Computed values

tetragonal Co₂As [P4/nmm] was studied in LDA, where its density of states within about 0.2 eV of the Fermi level equals 1.355 states/eV per atom, its spin polarisation near the Fermi level equals -59.28 % and its largest spin moment on one atom equals 0.613 μB.
cubic Fe₄N [Pm3̄m] (ε_[001] = -0.5%, uniaxial) was studied in rSCAN, where its density of states within about 0.2 eV of the Fermi level equals 0.585 states/eV per atom, its spin polarisation near the Fermi level equals -68.60 % and its largest spin moment on one atom equals 3.042 μB. In the lab, unstrained Fe4N (Pm-3m) shows an ordered moment of 2.98 μB (for Fe, at the cube corner, the larger of two, by neutron diffraction).
Within PBE, hexagonal CaCdSn [P6̄2m] is found to have a density of states within about 0.2 eV of the Fermi level of 0.121 states/eV per atom.
Within PBE, monoclinic TiPdSi₂ [P2₁/m] (under +1.2% shear between [001] and [010]) is found to have a density of states within about 0.2 eV of the Fermi level of 0.329 states/eV per atom.